DFT results

crystal & symmetry & system & measured & theory & mean atomic volume [A^3/atom] \\
\hline
B2 MgLi & - & - & - & PET-OMAD-S (machine-learned potential) & 19.8 \\
Ba3SrSi8 & Cmmm & -0.8% biaxial strain in the (001) plane & - & PET-OMAD-S (machine-learned potential) & 23.8 \\
Nb$_8$C$_5$N & No. 65 & -1% (010) biaxial strain & - & DFT-LDA & 11.9 \\
Sn$_4$Pt & No. 68 & - & volume = 23.39 Å³/atom (diffraction) & r²SCAN & 24.0 \\
CoMnLi$_2$As$_2$ & No. 115 & - & - & MACE-MPA-0 (machine-learned potential) & 15.0 \\
Al4PAs3 & Amm2 & - & - & PET-OMat-S (machine-learned potential) & 22.8 \\
AgLi$_3$Cl$_4$ & No. 166 & - & - & SevenNet-l3i5+D3(BJ) (machine-learned potential) & 17.3 \\
Hf$_6$CN$_5$ & No. 12 & +1.6% [100] uniaxial strain & - & r²SCAN & 11.8 \\
ZrSn$_2$SiGe$_4$ & No. 6 & - & - & r²SCAN & 27.2 \\
WTiN$_2$ & No. 187 & - & - & PET-OMAD-S (machine-learned potential) & 9.7 \\
SbGaAs$_2$ & No. 115 & - & - & PBE+D3(BJ) & 27.6 \\
Zr$_3$Si$_3$N$_8$ & No. 174 & - & - & PET-OMAD-S (machine-learned potential) & 13.5 \\